{"formula": "β-Si3N4", "sg": "P63/m", "measured": "formation enthalpy -828 kJ/mol (powder, 298.15 K, fluorine combustion calorimetry)", "xc": "PBEsol+D3", "remark": "doubtful: it includes the strain energy of another functional's geometry", "energy of formation [eV per atom]": -1.23}
{"formula": "K4CdP2", "sg": "R-3m", "case": "on the lattice of K4ZnP2", "xc": "PBEsol", "remark": "doubtful", "static permittivity": 8.1}
{"formula": "cubic perovskite CsCdF3", "sg": "Pm-3m", "case": "+1% biaxial strain in the (001) plane", "xc": "r2SCAN", "theoretical smallest direct gap [eV]": 5.150}
{"formula": "CdHgSSe", "sg": "P3m1, no. 156", "xc": "r2SCAN", "theoretical smallest direct gap [eV]": 0.248}
{"formula": "LiCrCO4", "sg": "Pnma", "xc": "r2SCAN", "largest spin moment on one atom [μB]": 2.930}
{"formula": "Ca6AuGa", "sg": "C2/m, no. 12", "xc": "PBE", "mean distance from the Ga site to its 10 nearest neighbours [Å]": 3.370}
{"formula": "lead selenide", "case": "2D slab", "xc": "LDA", "theoretical band gap [eV]": 1.13}
{"formula": "ordered Ge0.3125Si0.6875", "sg": "Pm, no. 6", "case": "biaxial ε∥ = -1%, (001) plane", "xc": "PBEsol", "remark": "doubtful: the gap is so narrow that the bands may be inverted", "hole mass (harmonic mean over directions) [m_e]": 0.173}
{"formula": "CdHgS2", "sg": "P3m1", "case": "+0.8% biaxial strain in the (10-10) plane", "xc": "PBEsol", "lattice constant c [Å]": 6.805, "density [g/cm³]": 6.178, "mean distance to the nearest neighbour [Å]": 2.539, "shortest distance from Hg to its first shell of neighbours [Å]": 2.550, "longest distance from Hg to its first shell of neighbours [Å]": 2.558, "strain normal to the (10-10) plane [%]": -0.914}
{"formula": "ordered Cd0.8Hg0.2S", "sg": "P3m1, no. 156", "case": "uniaxial [0001] strain of +1.6%", "xc": "HSE06@PBE", "theoretical band gap [eV]": 1.42}
{"formula": "Ni2PCl", "sg": "P-4m2, no. 115", "case": "biaxial ε∥ = +1%, (001) plane", "xc": "WC", "lowest optical phonon at the zone centre (negative if imaginary) [cm⁻¹]": 101.7}
{"formula": "ε-Cu3Sn", "sg": "Pmmn, no. 59", "measured": "volume 14.05 Å³/atom (diffraction)", "xc": "PET-OMAD-S (machine-learned potential)", "volume [Å³ per atom]": 13.8}
{"formula": "Sc2InN3", "sg": "P-3m1, no. 164", "case": "uniaxial [0001] strain of -2%", "xc": "HSE06", "theoretical smallest direct gap [eV]": 3.468}
{"formula": "L12 Ni3Mn", "sg": "Pm-3m, no. 221", "case": "biaxial ε∥ = +1%, (111) plane", "measured": "unstrained Ni3Mn (Cu3Au type, ordered, Pm-3m): ordered moment 3.18 μB (for Mn, 298 K, neutron diffraction)", "xc": "PBEsol", "density of states within about 0.2 eV of the Fermi level [states/eV per atom]": 1.113, "spin polarisation near the Fermi level [%]": 8.33, "largest spin moment on one atom [μB]": 3.097, "energy relative to the unstrained cell [meV/atom]": 2.842, "mean in-plane stress, positive in tension [GPa]": 4.278}
{"formula": "PbHgSeTe", "sg": "P3m1, no. 156", "xc": "PBEsol", "volume [Å³ per atom]": 35.8}
{"formula": "tantalum dioxide", "sg": "I41/amd, no. 141", "xc": "PBE", "energy of formation [eV per atom]": -2.55}